Computed values

With DFT-PBE, we obtain for a (110)-oriented monoclinic aluminium tantalate surface in C2/m (10.9 Å thick film) a surface energy of 0.87 J/m2.

With DFT-PBE, we obtain for a (10-10)-oriented rhombohedral ordered In0.5Ga0.5N surface in R-3m (3.7 Å thick film) a work function Φ of 5.24 eV.

Calculations on a (11-20)-oriented rhombohedral MoNaO2 surface in R-3m (4.2 Å thick film) with DFT-PBEsol yield a density of states within about 0.2 eV of the Fermi energy of 0.613 states/eV per atom.

Calculations on orthorhombic Al2As3Ga2Sb in Cmm2 with DFT-PBEsol yield an atomic volume of 24.3 Å3/atom.

With DFT (LDA), we obtain for a (001)-oriented Cu2Sb-type manganese aluminum germanide surface in P4/nmm (11.7 Å thick film) a magnetic moment per atom of 0.66 Bohr magnetons per atom.

With DFT-r2SCAN, we obtain for the (110) surface of NiSi2 in Fm-3m (17.3 Å film) a density of states within about 0.2 eV of the Fermi energy of 0.264 states/eV per atom.

With DFT-r2SCAN, we obtain for an O atom occupying a F lattice site (OF) (2-fold site) in tetragonal F6KMg2Na in P4/mmm (8.33% O substitution) a calculated largest E_g near the Fermi energy of 5.439 eV and a calculated E_LUMO − E_HOMO of 0.000 eV.

With PBE+D3(BJ), we obtain for a sheet of CdI2-type MgI2 in P-3m1 (1 layer) a m_h* (harmonic average over directions) of 0.578 m0.

Calculations on a (010)-oriented orthorhombic CoFe3NiPd surface in Amm2 (5.6 Å thick film) with DFT-PBEsol (remark: doubtful: it includes the strain energy of another functional's geometry) yield a surface energy of 2.47 J/m2.

With HSE03, we obtain for LuAsO4 in I41/amd a calculated largest E_g near the Fermi energy of 5.709 eV and a calculated E_LUMO − E_HOMO of 5.709 eV.

With LAK, we obtain for ScRu in R-3m a calculated E_gap of 0.00 eV.

Experimentally, BiSeI (Pnma) has a smallest direct gap of 1.39 eV (film, room-temperature photoluminescence peak). With RPBE, we obtain for a (010)-oriented orthorhombic bismuth selenide iodide surface in Pnma (8.4 Å thick film) a calculated lowest direct band-gap energy E_dir of 1.737 eV.

With DFT (LDA), we obtain for a (110) film of cadmium(II) telluride (thickness t ≈ 9 Å) a calculated E_gap of 1.57 eV.

With PET-OMat-S (machine-learned potential), we obtain for a (100)-oriented monoclinic Cu2Pd5 surface in C2/m (5.5 Å thick film) a surface energy of 1.53 J/m2.

With DFT-PBEsol, we obtain for a neutral Rb interstitial in CsRb3H4 in Pm-3m (32-atom cell) a calculated largest E_g near the Fermi energy of 2.295 eV and a calculated E_LUMO − E_HOMO of 0.000 eV.

Calculations on O substituting for N (site 3 of 4) in Ge3N4 in P31c (1 in 16) with DFT-PBE (remark: doubtful: it includes the strain energy of another functional's geometry) yield a substitution energy E_sub of -0.52 eV.

With DFT-PBE, we obtain for a (100)-oriented orthorhombic HgLiTe surface in Pnma (11.8 Å thick film) (remark: doubtful: the cells may differ in a second way, such as a distortion that only some of them made, so their differences needn't come from the stated change) a work function Φ of 4.35 eV.

Calculations on a Pb atom occupying an In lattice site (PbIn) in tetragonal Ba3F2In2O5 in I4/mmm (substitution level 1/4) with DFT-r2SCAN (remark: doubtful: it includes the strain energy of another functional's geometry) yield a substitution energy E_sub of 2.64 eV.

Calculations on a Sb atom occupying a Te lattice site (SbTe) (site 2 of 2) in rhombohedral Cd2S3Te2Zn3 in R3m (substitution level 1/8) with DFT-r2SCAN (remark: doubtful: the moment doesn't fit the electron count, so bands are partly filled on this k-mesh) yield a total magnetic moment per cell of 0.556 μ_B and a maximum local spin moment of 0.103 μ_B.

Calculations on a sheet of Bi3Sb4ScSe4Te8 with DFT-PBE (remark: doubtful) yield an EA of 4.53 eV.

Calculations on rhombohedral Al2K2O6Zr in R-3m with MACE-MPA-0 (machine-learned potential) yield a maximum zone-centre phonon frequency ω_max of the modelled cell of 864.9 cm^-1.

With DFT-r2SCAN, we obtain for Sn9Pb3O16 in C222 a K_0 of 55 GPa.

With DFT (LDA), we obtain for monoclinic Ga2In3Se2Te3 in C2/m a density of states within about 0.2 eV of the Fermi energy of 0.437 states/eV per atom.

Calculations on orthorhombic PdSn in Pnma with DFT (LDA) (remark: doubtful: it includes the strain energy of another functional's geometry) yield a formation energy of -0.50 eV per atom.

Calculations on rhombohedral ordered Si0.5Ge0.5 in R-3m ((0001) biaxial strain ε = -1% (a {111} plane of the underlying cubic structure)) with DFT-PBEsol yield a unit-cell parameter a of 3.893 Å and a c of 19.31 Å.

Calculations on FeNiTlTe2 in F222 with DFT-PBEsol yield a density of 8.545 g/cm³, a mean nearest-neighbor separation of 2.717 Å and a mean Te–neighbor distance (4 nearest neighbors) of 2.526 Å.

With rigid-ion Morse (force field), we obtain for Sn3GeO8 in I-42m an atomic volume of 11.2 Å3/atom.

With DFT-r2SCAN, we obtain for cubic ordered PbTe0.75S0.25 in Pm-3m (remark: doubtful: the cell and its end members may not have kept one structure) an alloy formation enthalpy from the Fm-3m parent compounds PbTe and PbS of 60.75 meV/atom.

With DFT-PBE, we obtain for a C atom occupying a N lattice site (CN) in tetragonal zirconium mononitride in I4/mmm (doped with 25% carbon and biaxially strained by -3% in the (001) plane) a density of states within about 0.4 eV of the Fermi energy of 0.267 states/eV per atom.

With HSE06@PBE, we obtain for the (010) surface of SnGeTe2 in Cm (10.7 Å film) an EA of 3.99 eV.

When bulk RuGe0.5Si0.5 (alloy, P213) is measured, the band gap is 0.2 eV (electrical transport). Calculations on a (001)-oriented monoclinic ordered RuGe0.5Si0.5 surface in P21 (9.5 Å thick film) with vdW-DF-cx yield a calculated E_gap of 0.00 eV.

With MACE-MPA-0 (machine-learned potential), we obtain for a (010)-oriented monoclinic Al6As2PSb3 surface in Cm (12.5 Å thick film) a surface energy of 0.50 J/m2.